DFT results

Within LDA, fcc Ir (Fm-3m) is found to have a density of electronic states g(E) within roughly 0.2 eV on either side of the Fermi level of 0.881 states/eV per atom, an arithmetic mean of the Voigt and Reuss shear moduli of 252.5 GPa, a Young's modulus (Voigt–Reuss–Hill average) of 626.7 GPa, an elastic constant C11 of 672.4 GPa, an elastic constant C12 of 269.1 GPa and an elastic constant C44 of 293.4 GPa. In experiments on it, the shear modulus is 210 GPa (fcc, 293 K), the Young's modulus is 517 GPa (fcc, 293 K, static), the C11 is 596 GPa (0 K), the C12 is 242 GPa (single crystal, 300 K) and the C44 is 256 GPa (fcc, 298 K).

rhombohedral ordered In0.25Ga0.75P0.5Sb0.5 (R3m) (keeping the InAl3P2Sb2 lattice) was studied in r²SCAN (remark: doubtful), where its density of electronic states g(E) within roughly 0.2 eV on either side of the Fermi level equals 0.020 states/eV per atom.

monoclinic ordered Zr0.5Ti0.5Si0.5Ge0.5 (Pm) (at 4 gigapascals) was studied in PET-OMAD-S (machine-learned potential), where its average volume per atom equals 16 Å³ per atom.

monoclinic ordered Cd0.5Mg0.5WO4 (P2) was studied in LDA, where its avg. NN distance at the Mg site (6 neighbors) equals 2.104 Å.

monoclinic NiFe2 (C2/m) (+0.5% (001) biaxial strain) was studied in GGA-PBEsol, where its a-axis length equals 12.99 Å, its b equals 2.459 Å, its unit-cell parameter c equals 4.325 Å, its ρ_calc equals 8.651 g cm⁻³, its average nearest-neighbour interatomic distance equals 2.459 Å and its minimum first-shell coordination distance d_min of Fe equals 2.459 Å.

Within GGA-PBEsol, orthorhombic SbTaO4 (Cmmm) (remark: doubtful) is found to have a directionally averaged hole effective mass (harmonic mean) of 1.364 m0.

Within PBE+D3(BJ), SnGe3 (R3m) (+2% biaxial strain in the (11-20) plane, other dimensions held) is found to have a density of electronic states g(E) within roughly 0.2 eV on either side of the Fermi level of 0.080 states/eV per atom, a ΔE vs. the undeformed cell of 7.839 meV per atom and a ⟨σ∥⟩ (tension positive) of 2.254 GPa.

Within AM05, KNi2Se2 (I4/mmm) (-1% biaxial strain in the (001) plane) is found to have an average volume per atom of 19 Å³ per atom. As measured, unstrained KNi2Se2 (I4/mmm) has a volume of 20.49 Å³/atom (300 K, diffraction).

GaAlNAs (Pmm2) (on the lattice of GaAlNP) was studied in GGA-PBE, where its average nearest-neighbour interatomic distance equals 2.074 Å and its avg. NN distance at the As site (4 neighbors) equals 2.350 Å.

monoclinic NiPt2CoSi4 (Pm) (+1.5% (001) biaxial strain) was studied in PET-OMat-S (machine-learned potential), where its average volume per atom equals 14 Å³ per atom.

NaCl-type GdN (at 12 gigapascals) was studied in SevenNet-l3i5 (machine-learned potential) (remark: without LO-TO splitting), where its highest Γ-point phonon frequency equals 263 cm⁻¹.

Within GGA-PBEsol, cubic RuPbO3 (Pm-3m) is found to have an average volume per atom of 12 Å³ per atom.